DFT results

[r²SCAN+U] orthorhombic LiFeRuO₄ (Imma, #74): average volume per atom = 10.6 Å³ per atom
[DFT (r2SCAN)] Bi2S11 (Pmn21), no spin: average volume per atom = 36.0 Å³ per atom
[DFT (r2SCAN)] trigonal Gd₂AuO₃F (P3m1, #156): average volume per atom = 15.9 Å³ per atom
[r²SCAN+U] rhombohedral BiFeF₆ (R3̄, #148): average volume per atom = 15.2 Å³ per atom
[DFT (PBE)] NaLi(BF4)2 (Cm), no spin: average volume per atom = 12.9 Å³ per atom
[r²SCAN+U] monoclinic FeRuO(PO₄) (C2/c, #15): average volume per atom = 11.3 Å³ per atom
[DFT (r2SCAN)] orthorhombic TiNiBe (Pnma, #62): average volume per atom = 11.8 Å³ per atom
[DFT (r2SCAN)] NiCr2O4 (C2/m): average volume per atom = 10.2 Å³ per atom [experiment: NiCr2O4 (I41/amd): volume = 10.07 Å³/atom (diffraction)]
[HSE06+D3] SrHBr (P4/nmm): average volume per atom = 20.6 Å³ per atom [experiment: volume = 21.99 Å³/atom (diffraction)]
[r²SCAN+rVV10] monoclinic CaHf₃O₆F₂ (P2/c, #13): average volume per atom = 11.9 Å³ per atom
[DFT (PBE)] tetragonal CsMg₂F₅ (I4₁md, #109): average volume per atom = 17.9 Å³ per atom
[r²SCAN+U] triclinic Ag₂TiF₈ (P1, #1): average volume per atom = 17.4 Å³ per atom
[r²SCAN+U] rhombohedral KPbFe₂O₃F₃ (R32, #155): average volume per atom = 12.8 Å³ per atom
[r²SCAN+rVV10] CoPdS2Br2 (P-3m1): average volume per atom = 21.4 Å³ per atom
[r²SCAN+rVV10] Cs2HfCl6 (Fm-3m): average volume per atom = 30.3 Å³ per atom
[r²SCAN+U] monoclinic SrLaCuFeO₅ (Cc, #9): average volume per atom = 13.7 Å³ per atom